Simulation summary

DFT (r2SCAN) predicts that MoMnLiO4F (Cc) has a calculated bandgap of 1.93 eV.
DFT (r2SCAN) gives the MnGe2(112) surface (I4/mcm) a work function φ of 4.28 eV.
r2SCAN+rVV10 predicts that MgC2 (P42/mnm) has a net magnetization of 0.00 μB/atom.
the learned potential PET-MAD, at its own relaxed structure and not DFT's gives A-type Y2O3 (P-3m1) an equilibrium volume predicted by a machine-learned interatomic potential of 13.59 Å^3/atom, a MLIP formation energy (MLIP-relaxed structures) of -3.839 eV atom⁻¹ and a MLIP energy above competing phases (MLIP-relaxed structures) of 56 meV/atom. When Y2O3 (Ia-3) is measured, the volume is 15.07 Å³/atom (298 K, diffraction) and the formation enthalpy is -1905.3 kJ/mol, or -3.9494 eV/atom (298 K).